DFT results

With HSEsol, we obtain for hexagonal K2S (space group P63/mmc) a volume of 27.6 Å³/atom. In the lab, K2S (Fm-3m) shows a volume of 33.65 Å³/atom (diffraction). With r2SCAN meta-GGA, we obtain for orthorhombic VCrB (space group Cmcm) a volume of 10.2 Å³/atom. With r2SCAN meta-GGA, we obtain for Pd4HgZn2Sn (space group P4/mmm) a volume of 15.9 Å³/atom. With DFT-LDA, we obtain for trigonal KLaCu2As2 (space group P-3m1) a volume of 21.7 Å³/atom. Calculations on CsF3 (space group Pnnm) with B3LYP yield a volume of 26.9 Å³/atom. With r2SCAN meta-GGA, we obtain for monoclinic NaMgI3 (space group C2/m) a volume of 39.6 Å³/atom. Calculations on tetragonal SrLaGaO4 (space group I4mm) with r2SCAN meta-GGA yield a volume of 13.3 Å³/atom. Calculations on NdTe2Se (space group Cmcm) with rev-vdW-DF2 yield a volume of 29.0 Å³/atom. Measurements on NdTe2Se (Cmcm) find a volume of 28.31 Å³/atom (diffraction). Calculations on Cs2PtI6 (space group Fm-3m) with r2SCAN meta-GGA yield a volume of 43.0 Å³/atom. In experiments on it, the volume is 40.73 Å³/atom (diffraction). With r²SCAN+D4, we obtain for monoclinic P3O5F3 (space group Cm) a volume of 15.4 Å³/atom. Calculations on hexagonal Zr5BSb3 (space group P63/mcm) with r2SCAN meta-GGA yield a volume of 20.1 Å³/atom. With r2SCAN meta-GGA, we obtain for CaCo3B2 (space group P6/mmm) a volume of 10.6 Å³/atom. Calculations on monoclinic Sc3Ti3Al2Ge2 (space group P21/m) with DFT (PBE) yield a volume of 18.4 Å³/atom. With r2SCAN meta-GGA, we obtain for orthorhombic La6CoInSi (space group Immm) a volume of 30.7 Å³/atom. Calculations on monoclinic Na2AgAuS2 (space group C2/c) with DFT (PBEsol) yield a volume of 22.4 Å³/atom. Calculations on tetragonal ordered Rb0.5K0.5BrF2 (space group P4/mmm) with r2SCAN meta-GGA yield a volume of 22.4 Å³/atom. Calculations on trigonal LiTl2FeCl6 (space group P-3m1) with r²SCAN+U+rVV10 yield a volume of 23.9 Å³/atom. With r²SCAN+rVV10, we obtain for rhombohedral Cs3Au3Bi2 (space group R-3m) a volume of 36.8 Å³/atom. With r2SCAN meta-GGA, we obtain for orthorhombic CsAgTe (space group Pnma) a volume of 41.7 Å³/atom. Calculations on hexagonal Ti5CuSn3 (space group P63/mcm) with DFT (PBE) yield a volume of 18.0 Å³/atom. With r2SCAN meta-GGA, we obtain for cubic LiMg2In (space group Fm-3m) a volume of 20.5 Å³/atom. With r²SCAN+rVV10, we obtain for orthorhombic Ta5Ni13Se2 (space group Immm) (ISPIN = 1) a volume of 13.7 Å³/atom. Calculations on trigonal LiLuTe2 (space group P-3m1) with r2SCAN meta-GGA yield a volume of 27.8 Å³/atom. With DFT (PBE), we obtain for CrTa2O6 (space group P42/mnm) a volume of 11.5 Å³/atom. Experimentally, it has a volume of 11.64 Å³/atom (diffraction). Calculations on monoclinic MgFeO2 (space group C2/m) with r²SCAN+U yield a volume of 9.9 Å³/atom. Calculations on orthorhombic Ag2FeGeSe4 (space group Pmn21) with r2SCAN meta-GGA yield a volume of 24.8 Å³/atom. Calculations on trigonal Si2O3Cl2 (space group P321) with vdW-DF-cx yield a volume of 23.8 Å³/atom. Measurements on Si2O3Cl2 (R-3) find a volume of 20.34 Å³/atom (291 K, diffraction). With r²SCAN+U+rVV10, we obtain for cubic Cs2NaFeCl6 a volume of 27.1 Å³/atom. In the lab, it shows a volume of 27.64 Å³/atom (300 K, diffraction). With r2SCAN meta-GGA, we obtain for hexagonal Ca4Cu3Be5 (space group P-6m2) a volume of 16.4 Å³/atom. Calculations on trigonal Al4V2O11 (space group P321) with r²SCAN+U yield a volume of 11.2 Å³/atom. With r²SCAN+U, we obtain for orthorhombic MnUO4 (space group Imma) a volume of 13.1 Å³/atom. When it is measured, the volume is 13.06 Å³/atom (diffraction). With r2SCAN meta-GGA, we obtain for tetragonal SrMnNiAs2 (space group P4/nmm) a volume of 20.1 Å³/atom.